crystal; symmetry; system; theory; remark; V/N [Å³ per atom]; measured
BaPbSn2O6; P4/mmm, tetragonal; at a pressure of 5 GPa; PET-OMat-S (machine-learned potential); -; 14; -
ordered Ge0.75Si0.25; C2/m, monoclinic; +2% axial strain in the [001] direction; MACE-MPA-0 (machine-learned potential); -; 23; -
Cu2ZnTiSe4; I-42m, tetragonal; at a pressure of 4 GPa; PET-OMat-S (machine-learned potential); -; 21; -
LaInO3; P3m1, trigonal; -; PBEsol; -; 14; LaInO3 (Pnma): volume = 13.97 Å³/atom (295 K, diffraction)
ordered Ga0.75Al0.25N; Cm, monoclinic; -2.4% axial strain in the [001] direction; PET-OMAD-S (machine-learned potential); -; 11; -
Al2S3; R-3c; -; CHGNet 0.3.0 (machine-learned potential); -; 17; -
ordered Mg0.25Zn0.75O; P3m1, trigonal; under biaxial strain of +2.4% in the (11-20) plane; rigid-ion Morse (force field); -; 12; -
Pt2InSb; Pmn2_1, orthorhombic; -; PET-OMAD-S (machine-learned potential); -; 19; -
Al2PSb; P4/mmm; at 1.5 GPa; PET-OMAD-S (machine-learned potential); -; 19; -
MgZnO2; R-3m; +3% uniaxial strain along [11-20]; rigid-ion Morse (force field); -; 9; -
Ta2MoN3; P-6m2, hexagonal; at a pressure of 4 GPa; BLYP; -; 11; -
Sn3S4Se2; P3m1, trigonal; under biaxial strain of +1.2% in the (0001) plane; MACE-MPA-0+D3(BJ) (machine-learned potential); -; 24; -
NbSi4C5; I-4m2, tetragonal; -; PET-OMat-S (machine-learned potential); -; 11; -
Hf3SiO4; Imm2, orthorhombic; -; PBEsol; -; 12; -
CdPbZr2S6; Pmm2, orthorhombic; -; PBEsol; -; 26; -
ordered Ta0.75Nb0.25C; C2/c, monoclinic; -; MACE-MPA-0 (machine-learned potential); -; 11; -
WMoAgAl5; P4/mmm; +1.2% biaxial strain in the (100) plane; PET-MAD-S 1.6 (machine-learned potential); -; 16; -
In5GaAsP2Sb3; Pm, monoclinic; -; PBEsol; -; 29; -
magnetite (Fe3O4); -; under biaxial strain of +1.6% in the (001) plane; SevenNet-0 (machine-learned potential); -; 11; unstrained Fe3O4 (Fd-3m): volume = 10.57 Å³/atom (diffraction)
VN; P6_3mc, hexagonal; -; revPBE; -; 11; VN (Fm-3m): volume = 8.77 Å³/atom (diffraction)
ordered Ga0.5Sc0.5N; R3m, rhombohedral; -; PBEsol; -; 13; -
SrPb2Zr2Nb2O12; R-3m, rhombohedral; -; PBEsol; -; 14; -
Sb4OSe4Te; Cm, monoclinic; under biaxial strain of -1.5% in the (100) plane; PBE+D3(BJ); -; 26; -
PbSrRu2O6; Fm-3m, cubic; -; MACE-MPA-0 (machine-learned potential); -; 13; -
ordered Hf0.75Ti0.25S2; P2/m, monoclinic; under biaxial strain of +0.75% in the (001) plane; PBE+D3(BJ); -; 21; -
SbTiO3; P4mm, tetragonal; -; rSCAN; -; 13; -
15R-ZnS; -; -; PET-OMat-S+D3(BJ) (machine-learned potential); -; 19; volume = 19.85 Å³/atom (15-layer polytype, diffraction)
CrMnTe2; P-3m1, trigonal; -; r2SCAN; doubtful: it relaxed to a cell whose proportions differ from the given one's by over 8%; 24; -
Lu6Fe2In; Immm, orthorhombic; -; PBE; -; 24; -
perovskite YGaO3; Pnma, orthorhombic; -; r2SCAN; -; 11; -
LiAgB2Si2; P-3m1, trigonal; at a pressure of 4.5 GPa; BLYP; -; 14; -
ZrMoN2; R-3m, rhombohedral; at a pressure of 5 GPa; PET-OMat-S (machine-learned potential); -; 11; -